DFT results

DFT (LDA) run on Be2N4SiSn (No. 82) finished: a = 4.211 angstrom, unit-cell edge length c = 8.466 angstrom, density ρ = 4.886 g/cm3, average nearest-neighbour interatomic distance = 1.796 angstrom
DFT-PBE run on GaIn2N4Sc (No. 65), +2.25% uniaxial strain parallel to [001] finished: a = 6.403 angstrom, unit-cell edge length b = 12.82 angstrom, unit-cell edge length c = 4.699 angstrom, density ρ = 6.893 g/cm3, average nearest-neighbour interatomic distance = 2.220 angstrom, shortest N–neighbor distance in the first coordination shell = 2.140 angstrom
DFT-PBEsol run on Cu7In4Pd (No. 164) finished: a = 4.346 angstrom, unit-cell edge length c = 10.83 angstrom, density ρ = 9.472 g/cm3, average nearest-neighbour interatomic distance = 2.613 angstrom, shortest Cu–neighbor distance in the first coordination shell = 2.582 angstrom, longest Cu–neighbour distance in the first coordination sphere = 3.202 angstrom
DFT-PBE run on AuO2Pb (No. 194), +1.6% uniaxial strain parallel to [0001] finished: a = 3.725 angstrom, unit-cell edge length c = 12.64 angstrom, density ρ = 9.537 g/cm3, average nearest-neighbour interatomic distance = 2.115 angstrom, shortest O–neighbor distance in the first coordination shell = 2.006 angstrom, longest O–neighbour distance in the first coordination sphere = 2.006 angstrom
DFT-PBEsol run on O5Ta2 (No. 139), external pressure of 5 GPa finished: a = 5.227 angstrom, unit-cell edge length c = 9.357 angstrom, density ρ = 5.740 g/cm3, average nearest-neighbour interatomic distance = 1.889 angstrom, shortest Ta–neighbor distance in the first coordination shell = 1.862 angstrom, longest Ta–neighbour distance in the first coordination sphere = 1.909 angstrom; vs experiment: O5Ta2 (rhombic) at ambient pressure: density = 8.2 g/cm³
DFT-PBE run on lanarkite (O5Pb2S), -1% uniaxial strain parallel to [010] finished: a = 14.05 angstrom, unit-cell edge length b = 5.749 angstrom, unit-cell edge length c = 7.213 angstrom, density ρ = 6.604 g/cm3, average nearest-neighbour interatomic distance = 1.810 angstrom, shortest Pb–neighbor distance in the first coordination shell = 2.310 angstrom; vs experiment: O5Pb2S (C2/m): a = 13.769, b = 5.698, c = 7.079 Å (X-ray diffraction, on the paper's own axes); unstrained O5Pb2S (C2/m): density = 7.02 g/cm³
DFT-PBE run on H2KNaTe2 (No. 6) finished: a = 4.668 angstrom, unit-cell edge length b = 5.420 angstrom, unit-cell edge length c = 7.023 angstrom, density ρ = 3.043 g/cm3, average nearest-neighbour interatomic distance = 2.159 angstrom, angle β between the conventional lattice vectors a and c = 101.3 degrees
DFT-r2SCAN run on LaO7ScSi2 (No. 5) finished: a = 6.941 angstrom, unit-cell edge length b = 8.808 angstrom, unit-cell edge length c = 4.675 angstrom, density ρ = 4.156 g/cm3, average nearest-neighbour interatomic distance = 1.734 angstrom, angle β between the conventional lattice vectors a and c = 100.3 degrees
DFT (LDA) run on GaInSb2 (P3m1), -1% biaxial strain in the (0001) plane finished: a = 4.365 angstrom, unit-cell edge length c = 7.329 angstrom, density ρ = 5.876 g/cm3, average nearest-neighbour interatomic distance = 2.663 angstrom, shortest Sb–neighbor distance in the first coordination shell = 2.629 angstrom, longest Sb–neighbour distance in the first coordination sphere = 2.793 angstrom
PBE+D3(BJ) run on Nb3MoS7Se (P3m1) finished: a = 3.281 angstrom, unit-cell edge length c = 23.98 angstrom, density ρ = 5.037 g/cm3, average nearest-neighbour interatomic distance = 2.459 angstrom, shortest Se–neighbor distance in the first coordination shell = 2.541 angstrom, longest Se–neighbour distance in the first coordination sphere = 2.541 angstrom
DFT-r2SCAN run on ordered Ge0.75Si0.25 (No. 156), +1.5% (0001) biaxial strain finished: a = 4.015 angstrom, unit-cell edge length c = 12.94 angstrom, density ρ = 4.524 g/cm3, average nearest-neighbour interatomic distance = 2.429 angstrom, shortest Si–neighbor distance in the first coordination shell = 2.394 angstrom, longest Si–neighbour distance in the first coordination sphere = 2.442 angstrom
DFT-PBE run on AlGaIn2Sb4 (No. 42), -0.75% (001) biaxial strain finished: a = 9.034 angstrom, unit-cell edge length b = 18.06 angstrom, unit-cell edge length c = 12.93 angstrom, density ρ = 5.120 g/cm3, average nearest-neighbour interatomic distance = 2.734 angstrom, shortest Al–neighbor distance in the first coordination shell = 2.695 angstrom
DFT-PBEsol run on antiperovskite Ca3PbO (Pm-3m), at 2 GPa finished: a = 4.753 angstrom, density ρ = 5.310 g/cm3, average nearest-neighbour interatomic distance = 2.574 angstrom, shortest O–neighbor distance in the first coordination shell = 2.377 angstrom, longest O–neighbour distance in the first coordination sphere = 2.377 angstrom, volumetric strain = -3.197 %; vs experiment: Ca3PbO (Pm-3m) at ambient pressure: a = 4.85 Å (single crystal, 295 K, single-crystal X-ray diffraction)
DFT-PBE run on open-framework Si (Si24) finished: a = 3.854 angstrom, unit-cell edge length b = 10.75 angstrom, unit-cell edge length c = 12.75 angstrom, density ρ = 2.119 g/cm3, average nearest-neighbour interatomic distance = 2.354 angstrom; vs experiment: a = 3.818, b = 10.692, c = 12.637 Å (powder X-ray diffraction, on the paper's own axes), density = 2.163 g/cm³ (Si24)
DFT-r2SCAN run on ordered Si2.5Ge0.5N4 (No. 6), -3% (001) biaxial strain finished: a = 7.430 angstrom, unit-cell edge length b = 2.846 angstrom, unit-cell edge length c = 7.758 angstrom, density ρ = 3.749 g/cm3, average nearest-neighbour interatomic distance = 1.717 angstrom, shortest Ge–neighbor distance in the first coordination shell = 1.782 angstrom
DFT-PBEsol run on Se4SnZr, sheet finished: a = 3.700 angstrom, unit-cell edge length b = 6.686 angstrom, average nearest-neighbour interatomic distance = 2.683 angstrom, thickness d from the bottommost to the topmost atom = 3.200 angstrom, shortest Se–neighbor distance in the first coordination shell = 2.672 angstrom, longest Se–neighbour distance in the first coordination sphere = 2.776 angstrom
PBE+D3(BJ) run on ordered MoS0.25Se1.75 (No. 8), external pressure of 4 GPa finished: a = 25.05 angstrom, unit-cell edge length b = 3.220 angstrom, unit-cell edge length c = 5.575 angstrom, density ρ = 7.337 g/cm3, average nearest-neighbour interatomic distance = 2.480 angstrom, shortest S–neighbor distance in the first coordination shell = 2.390 angstrom
DFT-PBEsol run on Li3OCl (Pm-3m), +0.75% biaxial strain in the (111) plane finished: a = 3.857 angstrom, density ρ = 2.092 g/cm3, average nearest-neighbour interatomic distance = 2.086 angstrom, shortest O–neighbor distance in the first coordination shell = 1.928 angstrom, longest O–neighbour distance in the first coordination sphere = 1.928 angstrom, strain along the (111) plane normal = -0.309 %; vs experiment: unstrained Li3OCl (antiperovskite, Pm-3m): a = 3.91 Å
DFT-PBEsol run on Ag5In3Sb4 (Pmm2), -0.8% biaxial strain in the (001) plane finished: a = 4.083 angstrom, unit-cell edge length b = 4.109 angstrom, unit-cell edge length c = 16.18 angstrom, density ρ = 8.389 g/cm3, average nearest-neighbour interatomic distance = 2.937 angstrom, shortest Ag–neighbor distance in the first coordination shell = 2.881 angstrom
DFT-PBEsol run on alpha-cristobalite O2Si (No. 92), +1.5% (001) biaxial strain finished: a = 5.122 angstrom, unit-cell edge length c = 7.079 angstrom, density ρ = 2.149 g/cm3, average nearest-neighbour interatomic distance = 1.619 angstrom, shortest Si–neighbor distance in the first coordination shell = 1.619 angstrom, longest Si–neighbour distance in the first coordination sphere = 1.620 angstrom; vs experiment: unstrained O2Si (low cristobalite, P41212): density = 2.3 g/cm³ (296 K); unstrained O2Si (α cristobalite, P41212): a = 4.97, c = 6.92 Å
DFT-PBEsol run on Al2TaNbS8 (C2), -1.5% biaxial strain in the (001) plane finished: a = 7.591 angstrom, unit-cell edge length b = 9.787 angstrom, unit-cell edge length c = 7.799 angstrom, density ρ = 3.349 g/cm3, average nearest-neighbour interatomic distance = 2.264 angstrom, shortest Nb–neighbor distance in the first coordination shell = 2.275 angstrom
DFT-PBE run on ordered Zr0.5Ti0.5Si2 (No. 22) finished: a = 4.972 angstrom, unit-cell edge length b = 8.512 angstrom, unit-cell edge length c = 8.794 angstrom, density ρ = 4.487 g/cm3, average nearest-neighbour interatomic distance = 2.607 angstrom, shortest Ti–neighbor distance in the first coordination shell = 2.639 angstrom
DFT-r2SCAN run on TlSe-type In0.5Ga0.5Se, +0.75% (110) biaxial strain finished: a = 8.124 angstrom, unit-cell edge length c = 6.379 angstrom, density ρ = 5.404 g/cm3, average nearest-neighbour interatomic distance = 2.625 angstrom, shortest Ga–neighbor distance in the first coordination shell = 2.436 angstrom, longest Ga–neighbour distance in the first coordination sphere = 2.438 angstrom; vs experiment: unstrained In0.5Ga0.5Se (I4/mcm): a = 8.051, c = 6.317 Å (X-ray diffraction)
DFT-PBE run on Br6GdNa3 (No. 146), +0.75% uniaxial strain parallel to [0001] finished: a = 7.446 angstrom, unit-cell edge length c = 20.35 angstrom, density ρ = 3.598 g/cm3, average nearest-neighbour interatomic distance = 2.887 angstrom, shortest Br–neighbor distance in the first coordination shell = 2.842 angstrom, longest Br–neighbour distance in the first coordination sphere = 3.119 angstrom
PBE+D3(BJ) run on MoS2Se2W (No. 156), -1% uniaxial strain parallel to [11-20] finished: a = 3.210 angstrom, unit-cell edge length c = 12.42 angstrom, density ρ = 7.562 g/cm3, average nearest-neighbour interatomic distance = 2.443 angstrom, shortest S–neighbor distance in the first coordination shell = 2.398 angstrom, longest S–neighbour distance in the first coordination sphere = 2.414 angstrom
DFT-PBEsol run on Gd2O2Se (No. 164), +1.5% uniaxial strain parallel to [0001] finished: a = 3.836 angstrom, unit-cell edge length c = 6.916 angstrom, density ρ = 8.014 g/cm3, average nearest-neighbour interatomic distance = 2.431 angstrom, shortest O–neighbor distance in the first coordination shell = 2.292 angstrom, longest O–neighbour distance in the first coordination sphere = 2.316 angstrom; vs experiment: unstrained Gd2O2Se (P-3m1): a = 3.873, c = 6.854 Å (diffraction)
DFT-PBE run on CuGaO2 (P3m1) finished: a = 3.245 angstrom, unit-cell edge length c = 5.507 angstrom, density ρ = 5.463 g/cm3, average nearest-neighbour interatomic distance = 1.925 angstrom; vs experiment: CuGaO2 (R-3m): density = 6.034 g/cm³ (X-ray)
DFT-PBEsol run on Bi3SSe2 (No. 164) finished: a = 4.513 angstrom, unit-cell edge length c = 8.836 angstrom, density ρ = 8.703 g/cm3, average nearest-neighbour interatomic distance = 2.966 angstrom
DFT-PBEsol run on Cd2MgO4Zn (No. 8), -0.75% uniaxial strain parallel to [100] finished: a = 12.55 angstrom, unit-cell edge length b = 3.398 angstrom, unit-cell edge length c = 5.834 angstrom, density ρ = 5.672 g/cm3, average nearest-neighbour interatomic distance = 2.017 angstrom, shortest Mg–neighbor distance in the first coordination shell = 1.947 angstrom
DFT-PBE run on GeLaNiSi (No. 62) finished: a = 6.889 angstrom, unit-cell edge length b = 4.193 angstrom, unit-cell edge length c = 10.54 angstrom
DFT-PBE run on AuIn (No. 65), external pressure of 1.5 GPa finished: a = 5.323 angstrom, unit-cell edge length b = 5.326 angstrom, unit-cell edge length c = 2.945 angstrom, density ρ = 12.40 g/cm3, average nearest-neighbour interatomic distance = 2.945 angstrom, shortest Au–neighbor distance in the first coordination shell = 2.945 angstrom
DFT-PBEsol run on Co2NiRuSi8 (No. 10) finished: a = 6.647 angstrom, unit-cell edge length b = 3.801 angstrom, unit-cell edge length c = 6.648 angstrom, density ρ = 5.286 g/cm3, average nearest-neighbour interatomic distance = 2.306 angstrom, angle β between the conventional lattice vectors a and c = 110.0 degrees